- TiNi3 in Pmmn, at 15 GPa: GGA-PBEsol cell volume per atom 10.7 A^3/atom [experiment: TiNi3 (P63/mmc) at ambient pressure: volume = 11.67 Å³/atom (diffraction)]
- Cd4Hg2SeTe5 in Cm: WC (remark: doubtful: it includes the strain energy of another functional's geometry) E_f -0.29 eV/atom